{"formula": "CrFe2O3F3", "sg": "P-1", "xc": "BEEF-vdW", "crystallographic density Dx [g/cm^3]": 4.18}
{"formula": "Cd2Na", "sg": "Fd-3m", "xc": "DFT-LDA", "magnetic moment [Bohr magnetons per atom]": 0.0}
{"formula": "MnLi4F8", "sg": "P2", "xc": "r²SCAN+U", "calculated bandgap energy [eV]": 3.4}
{"formula": "Fe2SrO3Cl2", "sg": "Immm", "xc": "r²SCAN linear response, mean field", "mean-field Néel temperature T_N from linear-response theory [K]": 1003}
{"formula": "ScNaRb2Br6", "sg": "Fm-3m", "xc": "r²SCAN+rVV10", "calculated bandgap energy [eV]": 3.5}
{"formula": "OsNiO4", "sg": "Cmmm", "xc": "r2SCAN meta-GGA", "calculated bandgap energy [eV]": 0.0}
{"formula": "cubic V2AlO4", "xc": "r2SCAN meta-GGA", "maximum local magnetic moment [Bohr magnetons]": 1.77, "saturation magnetic polarisation Js [T]": 0.00, "absolute DOS spin polarization at EF [%]": 0.0, "magnetic energy difference ΔE = E_other − EFM (lowest-energy other order) [meV per magnetic atom]": -219}
{"formula": "Ac2OC2N4", "sg": "C2/c", "xc": "GGA-PBE", "magnetic moment [Bohr magnetons per atom]": 0.0}
{"formula": "MgBa2K3Sb3", "sg": "Amm2", "xc": "HSE06 hybrid DFT", "E_form [eV atom⁻¹]": -0.8}
{"formula": "Ni3Zr2Hf4", "sg": "I4/mcm", "xc": "GGA-PBE", "crystallographic density Dx [g/cm^3]": 10.89, "energy above the convex hull of competing phases [meV per atom]": 5, "atomisation energy per atom [eV atom⁻¹]": 6.15, "N(EF) [per eV per atom]": 1.01}
{"formula": "TiCa2BaO5", "sg": "I4/mcm", "xc": "r²SCAN+U", "mean atomic volume [Å3/atom]": 15}
{"formula": "Fe4Sr4O11", "sg": "I4/mmm", "xc": "r²SCAN+U", "mean atomic volume [Å3/atom]": 12, "measured": "Fe4Sr4O11 (Cmmm): volume = 12.17 Å³/atom (diffraction)"}
{"formula": "Gd3CHSe2", "sg": "P6_3/mmc", "xc": "GGA-PBE", "maximum local magnetic moment [Bohr magnetons]": 6.89, "saturation magnetic polarisation Js [T]": 0.60, "magnetic energy difference ΔE = E_other − EFM (lowest-energy other order) [meV per magnetic atom]": -2}
{"formula": "Ti2Li3B6", "sg": "P-6m2", "xc": "r2SCAN meta-GGA", "magnetic moment [Bohr magnetons per atom]": 0.0}
{"formula": "KCaO3H3", "sg": "R3c", "xc": "r²SCAN+rVV10", "mean atomic volume [Å3/atom]": 12}
{"formula": "caesium lithium tungstate (CsLiWO4)", "sg": "Cm", "xc": "r2SCAN meta-GGA", "magnetic moment [Bohr magnetons per atom]": 0.0}